How well do first-principles methods describe C4H8O2 (P-1)?

Volume
- experiment: 9.04 Å³/atom (100 K, diffraction)
- experiment: 9.13 Å³/atom (150 K, diffraction)
- calculated, r2SCAN+rVV10: 8.25 Å³/atom